DFT results

* AlTaO4 (Cmc21), -1.5% biaxial strain in the (001) plane: GGA-PBEsol (remark: doubtful) hole effective mass (harmonic mean over directions) 1.336 m_0
* ZrLi₄S₃O (Cmc2₁): GGA-PBEsol hole effective mass (harmonic mean over directions) 1.182 m_0
* Al₈Pd₄Th (I4/mmm), on the lattice of ThCu4Al8: GGA-PBEsol density of states N(E) averaged over approximately E_F ± 0.4 eV 0.325 states/eV per atom, polycrystalline shear modulus in the Voigt-Reuss-Hill approximation 86.38 GPa, aggregate Young's modulus Y (VRH) 222.2 GPa, elastic stiffness c11 303.4 GPa, elastic stiffness c12 96.55 GPa, elastic stiffness c13 100.1 GPa
* C40 chromium disilicide, +2.4% uniaxial strain along [0001], other dimensions held: PET-OMat-S+D3(BJ) (machine-learned potential) (remark: without LO-TO splitting) top zone-centre optical mode 464 cm^-1; vs observed: CrSi2 (P6222): highest zone-centre phonon 456 cm⁻¹ (the highest Raman-active mode, at 295 K, by Raman spectroscopy, on a single crystal)
* WZrTe₈ (P422): GGA-PBE density of states N(E) averaged over approximately E_F ± 0.2 eV 0.282 states/eV per atom
* GaAl2As3 (P3m1), -2.4% biaxial strain in the (0001) plane: GFN1-xTB (tight binding) lowest optical-branch frequency at the BZ center (negative for an imaginary mode) 38.50 cm^-1
* B₂NP (P-6m2): LDA ΔE_f 0.09 eV atom⁻¹
* MoK₃I₆ (Fm-3m), on the lattice of K3MoBr6: r²SCAN mean nearest-neighbor separation 2.978 Å, mean first-shell distance ⟨R⟩ for the I site 2.691 Å
* PtCdF₆ (R-3m): SevenNet-0 (machine-learned potential) average volume per atom 17.1 Å3/atom; vs observed: PtCdF6 (R-3): volume 13.82 Å³/atom (diffraction)
* PtMoSi (F-43m): GGA-PBE (remark: without LO-TO splitting) top zone-centre optical mode 246 cm^-1
* W3MoS5Se3 (Pm), at 2 GPa: GFN1-xTB (tight binding) hole effective mass (harmonic mean over directions) 0.631 m_0
* Pb2SnS3 (P-3m1): SevenNet-0 (machine-learned potential) polycrystalline shear modulus in the Voigt-Reuss-Hill approximation 21.38 GPa, aggregate Young's modulus Y (VRH) 56.19 GPa, elastic stiffness c11 78.64 GPa, elastic stiffness c12 32.31 GPa, elastic stiffness c13 41.45 GPa, elastic stiffness c33 64.96 GPa
* Co₁₈Mn₃Ho₅B₄ (P6/mmm): GGA-PBE lattice parameter a 4.985 Å, c-axis lattice parameter 17.57 Å
* boron nitride (F-43m), +2% biaxial strain in the (001) plane: PBE+D4 lowest optical-branch frequency at the BZ center (negative for an imaginary mode) 1001 cm^-1, average high-frequency dielectric constant 4.636; vs observed: unstrained BN (cubic, F-43m): electronic permittivity 4.5 (300 K)
* HfSiS (P4/nmm), +1% biaxial strain in the (001) plane: MACE-MPA-0 (machine-learned potential) lowest optical-branch frequency at the BZ center (negative for an imaginary mode) 92.98 cm^-1
* AlGaIn₂N₄ (Cm), +0.75% uniaxial strain along [100]: PET-OMAD-S (machine-learned potential) average volume per atom 13.1 Å3/atom